{"formula": "tetragonal Al4Sc3Se", "sg": "P4/mmm", "xc": "r²SCAN", "modulus of rigidity (G) [GPa]": 52, "modulus of elasticity [GPa]": 128}
{"formula": "beta-BiFeO3", "sg": "Pnma", "xc": "r²SCAN+U", "modulus of rigidity (G) [GPa]": 76, "modulus of elasticity [GPa]": 200}
{"formula": "monoclinic WTa2HfCu2O11", "sg": "C2/c", "xc": "r²SCAN+U", "modulus of rigidity (G) [GPa]": 62, "modulus of elasticity [GPa]": 168}
{"formula": "cubic RuSc2Si", "sg": "Fm-3m", "xc": "r²SCAN", "modulus of rigidity (G) [GPa]": 45, "modulus of elasticity [GPa]": 122}
{"formula": "cubic NaN3", "sg": "Pa-3", "xc": "r²SCAN", "modulus of rigidity (G) [GPa]": 14, "modulus of elasticity [GPa]": 35}
{"formula": "rhombohedral SnIn3Pt3PdTi4Li3", "sg": "R3m", "xc": "r²SCAN+rVV10", "modulus of rigidity (G) [GPa]": 64, "modulus of elasticity [GPa]": 165}
{"formula": "KNaSb2Se2S2", "sg": "P1", "xc": "r²SCAN+rVV10", "modulus of rigidity (G) [GPa]": 7, "modulus of elasticity [GPa]": 19}
{"formula": "La2AlI2", "sg": "P-3m1", "xc": "r²SCAN", "modulus of rigidity (G) [GPa]": 7, "modulus of elasticity [GPa]": 18}
{"formula": "rhombohedral HfSBr", "sg": "R3m", "xc": "r²SCAN+rVV10", "modulus of rigidity (G) [GPa]": 22, "modulus of elasticity [GPa]": 57}
{"formula": "rhombohedral NbMgO3", "sg": "R3c", "xc": "r²SCAN", "modulus of rigidity (G) [GPa]": 86, "modulus of elasticity [GPa]": 222}
{"formula": "tetragonal SnZnFe4Ta2", "sg": "P4/mmm", "xc": "r²SCAN+rVV10", "modulus of rigidity (G) [GPa]": 96, "modulus of elasticity [GPa]": 240}
{"formula": "wurtzite InSb", "xc": "r²SCAN+rVV10", "modulus of rigidity (G) [GPa]": 22, "modulus of elasticity [GPa]": 57, "experiment": "InSb (F-43m): shear modulus = 22.1 GPa (isotropic average of measured elastic constants); InSb (zincblende, F-43m): Young's modulus = 61.9 GPa (isotropic polycrystal average)"}